Calculated properties

crystal; symmetry; case; theory; remark; result; measured
monoclinic Li2MnO3; -; -; MACE-MPA-0+D3(BJ) (machine-learned potential); -; average volume per atom 8.4 Å^3/atom; volume 8.24 Å³/atom (diffraction)
K2HgTiTe4; I-42m, no. 121; biaxial ε∥ = -3%, (001) plane; HSE06; -; calculated band gap 1.87 eV; -
Si2CO6; C222, no. 21; -; RPBE+D3; doubtful: it includes the strain energy of another functional's geometry; enthalpy of formation -1.89 eV/atom; -
Mg2Zn2SeTe3; Pmm2, no. 25; sheared by +5.4% between the [001] and [010] axes; PET-MAD-S 1.6 (machine-learned potential); -; lowest optical phonon frequency at Γ (imaginary shown as negative) 48.66 cm^-1; -
CsW2O6; Fd-3m, no. 227; -; PW91; -; DOS within ~0.4 eV of EF 0.504 states/eV per atom; -
2H-tin disulfide; P-3m1, no. 164; biaxial ε∥ = -2.4%, (0001) plane; PBE+D3(BJ); -; "lattice constant a 3.579 Å; c 5.916 Å; volumetric mass density 4.625 g/cm3; average nearest-neighbor distance ⟨dNN⟩ 2.559 Å; shortest S–neighbor distance in the first coordination shell 2.559 Å; longest S bond length in the first coordination shell 2.559 Å"; "unstrained SnS2 (CdI2 type, P-3m1): a = 3.646, c = 5.88 Å; unstrained SnS2 (P-3m1): density 4.5 g/cm³ (288 to 298 K)"
NbTi3Si4; Pmmm; +1.5% biaxial strain in the (100) plane; PBE; -; average volume per atom 15.2 Å^3/atom; -
W2SSe3; P3m1; -; LDA; doubtful: the k-points may have missed a band edge, or a crossing of bands; calculated band gap 0.77 eV; -
TbNi4Si; Cmmm, no. 65; biaxially strained by +1% in the (001) plane, cell otherwise fixed; PBE; -; "average nearest-neighbor distance ⟨dNN⟩ 2.465 Å; shortest Si–neighbor distance in the first coordination shell 2.368 Å; longest Si bond length in the first coordination shell 2.430 Å"; -
ZrTaC2; Pmm2; +1% biaxial strain in the (010) plane; MACE-MPA-0 (machine-learned potential); -; "E(ε) − E(0) 3.543 meV per atom; average in-plane stress (tensile positive) 4.470 GPa"; -
hcp cobalt; P63/mmc, no. 194; biaxial ε∥ = -2%, (0001) plane; PBEsol; -; average volume per atom 10.0 Å^3/atom; unstrained Co (P63/mmc): volume 11.07 Å³/atom (diffraction)
2H-CuInO2; P63/mmc; -3% biaxial strain in the (0001) plane; PBE+D3(BJ); -; lowest optical phonon frequency at Γ (imaginary shown as negative) 26.09 cm^-1; -
TaNb2WC4; Pmm2, no. 25; biaxial ε∥ = +4.5%, (001) plane; PBEsol; -; "DOS within ~0.2 eV of EF 0.704 states/eV per atom; E(ε) − E(0) 87.74 meV per atom; average in-plane stress (tensile positive) 26.20 GPa"; -
KLaZrTiO6; P2/m; at 3 GPa; PBE; -; average volume per atom 13.0 Å^3/atom; -
KLaHf2O6; P4/mmm, no. 123; -; PBE; -; "lattice constant a 4.122 Å; c 8.324 Å; volumetric mass density 7.406 g/cm3; average nearest-neighbor distance ⟨dNN⟩ 2.227 Å"; -
NaCu3S2; C2/m, no. 12; -; PBEsol; -; average volume per atom 15.9 Å^3/atom; -
ScInAlN3; Cm, no. 8; biaxial ε∥ = -1.2%, (001) plane; PBEsol; -; "E(ε) − E(0) 3.730 meV per atom; average in-plane stress (tensile positive) -4.543 GPa"; -
CdHgNi4O8; F-43m, no. 216; -; LDA; -; "volumetric mass density 7.605 g/cm3; average nearest-neighbor distance ⟨dNN⟩ 1.958 Å; lattice constant a 8.388 Å; avg. NN distance at the Hg site (4 neighbors) 2.158 Å"; -
In2GaAlS6; R3; -; PBEsol; -; "volumetric mass density 4.376 g/cm3; average nearest-neighbor distance ⟨dNN⟩ 2.445 Å; lattice constant a 6.340 Å; c 16.96 Å"; -
KFeTe2; C2/c, no. 15; -; PBEsol; -; calculated direct band gap 0.390 eV; -
VTa3Si4; Pmmm, no. 47; -; PBE; -; DOS within ~0.2 eV of EF 0.449 states/eV per atom; -
WC-type niobium nitride; -; biaxial ε∥ = -0.5%, (0001) plane; r2SCAN; -; "DOS within ~0.2 eV of EF 0.082 states/eV per atom; E(ε) − E(0) 1.341 meV per atom; average in-plane stress (tensile positive) -3.921 GPa"; -
Sb2STe2; -; two-dimensional structure, +1.5% in-plane biaxial strain; PBEsol; -; "E(ε) − E(0) 3.177 meV per atom; average in-plane stress σ2D (+ tensile, − compressive) 1.221 N/m"; -
Sc2YAlN4; Cm, no. 8; -; LDA; doubtful: the gap is so narrow that the bands may be inverted; hole effective mass mh* harmonically averaged over directions 0.476 m_0; -
ZrIr6Ge3Si3; P-6m2, no. 187; -; PBE; -; enthalpy of formation -0.33 eV/atom; -
Mg3GaC; Pm-3m; -; PET-MAD-S 1.6 (machine-learned potential); -; "G_VRH 37.91 GPa; modulus of elasticity (Hill average) 96.78 GPa; C11 133.5 GPa; C12 41.44 GPa; C44 33.30 GPa; νH 0.276"; -
PbSrZrSnO6; F-43m; -; HSE06@PBE; -; calculated direct band gap 4.783 eV; -
Zr2N; P42/mnm, no. 136; +1.2% axial strain in the [001] direction; r2SCAN; -; mean transverse normal strain -0.270 %; -
silica; P1, no. 1; biaxial ε∥ = -2.4%, (001) plane; Vashishta (force field); -; average volume per atom 16.3 Å^3/atom; unstrained SiO2 (P1): volume 14.74 Å³/atom (diffraction)
TiNbVN3; P-6m2; P-6m2 order with 0% unlike pairs; PET-OMat-S (machine-learned potential); -; average volume per atom 9.9 Å^3/atom; -
HfNb2CN2; P3m1; -2% biaxial strain in the (11-20) plane; r2SCAN; -; average volume per atom 10.9 Å^3/atom; -
PbZnS2; R-3m, no. 166; -; LDA; without LO-TO splitting; ω_max(Γ) 283 cm^-1; -